{"compound": "NbW2Mo2C5", "space_group": "P3m1", "system": "manganese-for-tungsten substitution (site 2 of 2), 1 in every 8 substituted", "method": "DFT (r2SCAN)", "cell length a [Å]": 2.926, "unit-cell edge length c [Å]": 14.15, "mean distance between the dopant and its 6 nearest neighbours [Å]": 2.149, "volumetric strain based on volume per atom [%]": -1.029}
{"compound": "CoNi3Si8", "space_group": "Cmmm", "method": "DFT-PBEsol", "cell length a [Å]": 7.577, "lattice parameter b [Å]": 10.67, "unit-cell edge length c [Å]": 3.795}
{"compound": "PbSnS2", "space_group": "R-3m", "method": "DFT-PBE", "cell length a [Å]": 4.185, "unit-cell edge length c [Å]": 20.51}
{"compound": "H4CdZnO4", "space_group": "P2/m", "method": "r²SCAN+D3(BJ)", "cell length a [Å]": 4.537, "lattice parameter b [Å]": 3.325, "unit-cell edge length c [Å]": 5.839}
{"compound": "PtS2", "space_group": "P-3m1", "method": "PBE+D3(BJ)", "cell length a [Å]": 3.579, "unit-cell edge length c [Å]": 4.674, "crystallographic density Dx [g/cm^3]": 8.303, "mean nearest-neighbour distance [Å]": 2.392, "average spacing between neighboring layers [Å]": 4.674, "measured": "a = 3.537 Å (CdI2 type), density 7.66 g/cm³ (hexagonal, powder)"}
{"compound": "full-Heusler Co2CrSi", "method": "DFT-PBE", "cell length a [Å]": 5.634, "crystallographic density Dx [g/cm^3]": 7.351, "mean nearest-neighbour distance [Å]": 2.440, "separation of the closest pair of atoms [Å]": 2.440}
{"compound": "cuprostibite (Cu2Sb)", "method": "DFT-PBE", "cell length a [Å]": 4.032, "unit-cell edge length c [Å]": 6.155, "measured": "a = 3.99, c = 6.09 Å (Cu2Sb type)"}
{"compound": "Ga2Al3P4As", "space_group": "Cm", "method": "DFT-PBEsol", "cell length a [Å]": 6.738, "lattice parameter b [Å]": 3.890, "unit-cell edge length c [Å]": 16.04}
{"compound": "InGa3Se2S2", "space_group": "P3m1", "method": "PBE+D3(BJ)", "cell length a [Å]": 3.759, "unit-cell edge length c [Å]": 15.81}
{"compound": "beta-MoSi2", "system": "antimony-for-silicon substitution, 1 in every 18 substituted", "method": "DFT (r2SCAN)", "cell length a [Å]": 4.631, "unit-cell edge length c [Å]": 6.642, "mean distance between the dopant and its 10 nearest neighbours [Å]": 2.722, "volumetric strain based on volume per atom [%]": 3.008}
{"compound": "WS3", "space_group": "P4/ncc", "method": "r²SCAN+D3(BJ)", "cell length a [Å]": 5.799, "unit-cell edge length c [Å]": 11.38, "crystallographic density Dx [g/cm^3]": 4.862, "mean nearest-neighbour distance [Å]": 2.188, "average distance from W to its 5 nearest neighbors [Å]": 2.287}
{"compound": "TlAlBr4", "space_group": "P-1", "method": "rev-vdW-DF2", "cell length a [Å]": 3.805, "lattice parameter b [Å]": 6.412, "unit-cell edge length c [Å]": 8.222, "crystallographic density Dx [g/cm^3]": 5.128, "mean nearest-neighbour distance [Å]": 2.638, "average distance from Tl to its 6 nearest neighbors [Å]": 3.334}
{"compound": "Nb2Mo3", "space_group": "C2/m", "method": "DFT-PBE", "cell length a [Å]": 13.23, "lattice parameter b [Å]": 4.531, "unit-cell edge length c [Å]": 2.796, "crystallographic density Dx [g/cm^3]": 9.482, "mean nearest-neighbour distance [Å]": 2.759, "conventional unit-cell parameter β [°]": 98.13}
{"compound": "Al3GaO6", "space_group": "R3", "method": "DFT-PBEsol", "cell length a [Å]": 4.832, "unit-cell edge length c [Å]": 13.12}
{"compound": "Ni3Al4", "space_group": "C2/m", "method": "DFT-PBEsol", "cell length a [Å]": 11.29, "lattice parameter b [Å]": 3.843, "unit-cell edge length c [Å]": 4.767, "crystallographic density Dx [g/cm^3]": 4.791, "mean nearest-neighbour distance [Å]": 2.396, "conventional unit-cell parameter β [°]": 107.8}
{"compound": "TaMoS2Se2", "space_group": "P3m1", "system": "phosphorus-for-sulfur substitution (next to 3 Mo), (0001)-oriented, in-plane biaxial strain of -1.5%, 1 of 8 sites doped", "method": "PBE+D3(BJ)", "cell length a [Å]": 3.241, "unit-cell edge length c [Å]": 12.26, "mean distance between the dopant and its 3 nearest neighbours [Å]": 2.407, "volumetric strain based on volume per atom [%]": -1.178}
{"compound": "NaScNCl", "space_group": "R3m", "method": "DFT-PBEsol", "cell length a [Å]": 3.378, "unit-cell edge length c [Å]": 19.12}
{"compound": "GaAlInP3", "space_group": "P3m1", "method": "DFT-PBEsol", "cell length a [Å]": 3.956, "unit-cell edge length c [Å]": 9.705, "crystallographic density Dx [g/cm^3]": 3.844, "mean nearest-neighbour distance [Å]": 2.385, "separation of the closest pair of atoms [Å]": 2.346}
{"compound": "NbReS4", "system": "ultrathin sheet", "method": "DFT-PBEsol", "cell length a [Å]": 3.165, "lattice parameter b [Å]": 5.486, "thickness between the outermost atoms [Å]": 3.190}
{"compound": "B2SbAs", "space_group": "P-4m2", "system": "germanium-for-arsenic substitution, Ge doping level: 25%", "method": "DFT-PBE", "cell length a [Å]": 3.581, "unit-cell edge length c [Å]": 5.037, "mean distance between the dopant and its 4 nearest neighbours [Å]": 2.129, "volumetric strain based on volume per atom [%]": 0.065}
{"compound": "YSc3Al3N7", "space_group": "R3m", "system": "Si substituting for N (site 6 of 7), 14.3% Si", "method": "DFT-PBEsol", "cell length a [Å]": 3.071, "unit-cell edge length c [Å]": 58.10, "mean distance between the dopant and its 6 nearest neighbours [Å]": 2.853, "volumetric strain based on volume per atom [%]": 8.914}
{"compound": "Bi2Te3", "space_group": "R-3m", "method": "PBE+D3(BJ)", "cell length a [Å]": 4.392, "unit-cell edge length c [Å]": 30.22, "crystallographic density Dx [g/cm^3]": 7.900, "mean nearest-neighbour distance [Å]": 3.106, "average spacing between neighboring layers [Å]": 10.07, "measured": "a = 4.376, c = 30.39 Å (trigonal), density 7.7 g/cm³ (rhombohedral, 293 K)"}
{"compound": "SnSi6C7", "space_group": "R3m", "system": "nitrogen-for-carbon substitution (site 2 of 7), N doping level: 14.3%", "method": "DFT-PBE", "cell length a [Å]": 3.174, "unit-cell edge length c [Å]": 53.95, "mean distance between the dopant and its 4 nearest neighbours [Å]": 1.900, "volumetric strain based on volume per atom [%]": -0.679}
{"compound": "Ga6P3Sb2As", "space_group": "C2", "method": "DFT (r2SCAN)", "cell length a [Å]": 12.79, "lattice parameter b [Å]": 5.701, "unit-cell edge length c [Å]": 8.094, "crystallographic density Dx [g/cm^3]": 4.925, "mean nearest-neighbour distance [Å]": 2.437, "conventional unit-cell parameter β [°]": 108.6}
{"compound": "C15 YIr2", "space_group": "Fd-3m", "method": "DFT (r2SCAN)", "cell length a [Å]": 7.548, "measured": "a = 7.524 Å (diffraction)"}
{"compound": "YCuAsP", "space_group": "P4/nmm", "method": "DFT (r2SCAN)", "cell length a [Å]": 3.810, "unit-cell edge length c [Å]": 9.787}
{"compound": "Cd3HgTe4", "space_group": "P3m1", "system": "Bi substituting for Hg (site 1 of 2), 25% Bi", "method": "DFT-PBEsol", "cell length a [Å]": 4.600, "unit-cell edge length c [Å]": 30.53, "mean distance between the dopant and its 4 nearest neighbours [Å]": 3.063, "volumetric strain based on volume per atom [%]": 1.853}
{"compound": "B2 CoAl", "space_group": "Pm-3m", "method": "DFT (r2SCAN)", "cell length a [Å]": 2.821, "measured": "a = 2.85 Å (CsCl type)"}
{"compound": "TaNbCN", "space_group": "P3m1", "system": "zirconium-for-niobium substitution, Zr doping level: 25%", "method": "DFT (r2SCAN)", "cell length a [Å]": 3.053, "unit-cell edge length c [Å]": 5.488, "mean distance between the dopant and its 6 nearest neighbours [Å]": 2.272, "volumetric strain based on volume per atom [%]": 1.728}
{"compound": "GeZrO4", "space_group": "P21/m", "method": "DFT-PBE", "cell length a [Å]": 5.628, "lattice parameter b [Å]": 3.715, "unit-cell edge length c [Å]": 7.042, "crystallographic density Dx [g/cm^3]": 5.260, "mean nearest-neighbour distance [Å]": 1.857, "conventional unit-cell parameter β [°]": 102.3}
{"compound": "In2GaAlN4", "space_group": "Pm", "method": "DFT-PBE", "cell length a [Å]": 5.468, "lattice parameter b [Å]": 3.350, "unit-cell edge length c [Å]": 5.865}
{"compound": "Fe", "space_group": "R-3m", "system": "substitutional cobalt atom, 3.12% Co-doped, under +4.5% (111) epitaxial strain", "method": "DFT-PBEsol", "cell length a [Å]": 4.115, "unit-cell edge length c [Å]": 2.375, "mean distance between the dopant and its 8 nearest neighbours [Å]": 2.466, "volumetric strain based on volume per atom [%]": 0.180}